{"formula": "Mg2GeSiO6", "sg": "Cc", "case": "+4.5% shear strain between [100] and [010]", "xc": "HSEsol", "calculated smallest direct gap [eV]": 5.525}
{"formula": "CaAl2SnO6", "sg": "R-3", "case": "at 3 GPa", "xc": "PBEsol", "volume [Å³/atom]": 12.1}
{"formula": "KAg7Mn2O6", "sg": "C2/m", "xc": "r2SCAN", "calculated gap between filled and empty bands at the mesh's k-points, which can be wider than the band gap (0 if under 0.1 eV) [eV]": 0.00}
{"formula": "Sn7Si", "sg": "P3m1", "case": "+0.75% isotropic strain within the (0001) plane", "xc": "LDA", "energy relative to the unstrained cell [meV/atom]": 1.252, "mean in-plane stress, positive in tension [GPa]": 0.843}
{"formula": "CoNi3Al4", "sg": "Im-3m", "xc": "MEAM (force field)", "volume [Å³/atom]": 11.9}
{"formula": "Ru2FeSi", "sg": "Fm-3m", "case": "lattice parameters set to Ru2GeSi values", "xc": "LDA", "net magnetic moment [μB/atom]": 0.87}
{"formula": "AlAs", "sg": "P63/mmc", "xc": "LDA", "remark": "doubtful: it relaxed to a cell whose proportions differ from the given one's by over 8%", "mean Fermi velocity [10⁵ m/s]": 5.580}
{"formula": "BaCd2S3", "sg": "Cmmm", "case": "under 1 GPa pressure", "xc": "RPBE", "volume [Å³/atom]": 29.3}
{"formula": "TaNbP2", "sg": "P3m1", "xc": "PBE", "volume [Å³/atom]": 19.6}
{"formula": "BiSb3SeTe5", "sg": "Cm", "case": "-2% isotropic strain within the (001) plane", "xc": "rev-vdW-DF2", "remark": "doubtful: it relaxed to a cell whose proportions differ from the given one's by over 8%", "calculated band gap [eV]": 0.12}
{"formula": "GeSi2O6", "sg": "C222", "case": "-2% isotropic strain within the (100) plane", "xc": "LDA", "mean electron effective mass [m_e]": 0.71}
{"formula": "Li3CuF6", "sg": "R-3", "xc": "LAK", "largest spin moment on one atom [μB]": 1.182}
{"formula": "Sc5InN6", "sg": "C2/m", "xc": "AM05", "calculated band gap [eV]": 0.45}
{"formula": "ZrSn2N4", "sg": "R3m", "xc": "PBEsol", "density [g/cm³]": 6.841, "mean distance to the nearest neighbour [Å]": 2.112, "lattice constant a [Å]": 6.421, "lattice constant c [Å]": 15.69, "mean distance from the Sn site to its first shell of neighbours [Å]": 2.182}
{"formula": "tetragonal perovskite SrRuO3", "sg": "I4/mcm", "case": "uniaxial [100] strain of +3.6%, laterally clamped", "xc": "WC", "net magnetic moment [μB/atom]": 0.32, "experiment": "unstrained SrRuO3 (orthorhombic): saturation moment per atom = 0.28 μB (low temperature)"}
{"formula": "PtS2", "sg": "P63/mmc", "xc": "rVV10", "volume [Å³/atom]": 19.2, "experiment": "PtS2 (P-3m1): volume = 18.26 Å³/atom (diffraction)"}